compound; symmetry; case; theory; remark; V/N [Å3/atom]; expt.
NaLiBi2O6; R3; -; DFT (PBEsol); -; 12.6; -
zirconium disulfide (ZrS2); P21/c; [001] axis strained uniaxially by +1.5%; PET-OMAD-S (machine-learned potential); -; 20.0; -
delta′-LiAl3; Pm-3m; -; DFT-LDA; -; 15.6; -
Rb4VS4; P-43m; -; MACE-MPA-0 (machine-learned potential); -; 32.5; -
4H-SiC; P63mc; +2% uniaxial strain along [11-20]; GFN1-xTB (tight binding); -; 11.4; unstrained SiC (R3m): volume = 10.33 Å³/atom (diffraction)
MnZnSe2; P3m1; biaxially strained by -1.6% in the (11-20) plane; MACE-MPA-0 (machine-learned potential); -; 24.6; -
alpha-magnesium; -; biaxially strained by -2.4% in the (11-20) plane; PET-OMAD-S (machine-learned potential); -; 21.8; unstrained Mg (P63/mmc): volume = 23.79 Å³/atom (diffraction)
CuAu-ordered AlGaAs2; P-4m2; -; GFN1-xTB (tight binding); -; 22.8; -
Ba2TiPbO6; Amm2; -; SevenNet-l3i5 (machine-learned potential); -; 15.3; -
Fe3CoNi2; C2/m; -; EAM (force field); -; 11.4; -
Ta2HfW2C5; C2/m; -; DFT-LDA; -; 10.7; -
Li2PbIn; Cmcm; -; PET-MAD-S 1.6 (machine-learned potential); -; 21.0; -
CoAgNi; P3m1; -; rev-vdW-DF2; doubtful; 13.0; -
AuAg; P63/mmc; -; PBE+rVV10L; -; 20.9; -
In2AlAs3; P3m1; -; r2SCAN meta-GGA; -; 26.5; -
CsFeS2; Immm; -; MACE-MPA-0 (machine-learned potential); -; 27.0; volume = 28.79 Å³/atom (diffraction)
LaZnSn; Ima2; -; PET-MAD-S 1.6 (machine-learned potential); doubtful: it relaxed to a cell whose proportions differ from the given one's by over 8%; 26.3; -
K6NbAsSe8; R3; -; r2SCAN meta-GGA; -; 32.1; -
InCu3S3; R-3; -; MACE-MPA-0 (machine-learned potential); -; 18.1; -
Ge4Si; C2/m; -; GFN1-xTB (tight binding); -; 23.8; -
In2GaAsSb2; P3m1; at 3 GPa; RPBE; -; 31.0; -
GaVC2; P63mc; -; DFT (PBEsol); -; 12.1; -
strontium hydride fluoride (SrHF); F-43m; biaxially strained by -0.75% in the (001) plane; PET-OMAD-S+D3(BJ) (machine-learned potential); -; 15.4; -
In2GaAs3; I-4m2; -; DFT (PBE); -; 27.6; -
AlBNSb; R3m; -; DFT (PBEsol); -; 14.4; -
Sr2HfZrO6; P4/mbm; biaxially strained by +1.2% in the (001) plane; PET-OMAD-S (machine-learned potential); -; 13.8; -
zirconium germanate (ZrGeO4); P4/mmm; -; DFT (PBE); -; 10.4; ZrGeO4 (I41/a): volume = 10.41 Å³/atom (diffraction)
CdHgTe2; R3m; [0001] axis strained uniaxially by +1.5%; PET-OMat-S (machine-learned potential); -; 37.0; -
YPd3N2I2; Cc; -; r2SCAN meta-GGA; -; 22.6; -
Pr5Co3Al2; I213; -; DFT (PBE); -; 23.3; -
spinel tricobalt tetrasulfide; -; -; MACE-MPA-0 (machine-learned potential); -; 14.3; volume = 14.91 Å³/atom (diffraction)
InGaN2; P3m1; biaxially strained by -1.5% in the (0001) plane; PET-OMAD-S (machine-learned potential); -; 13.2; -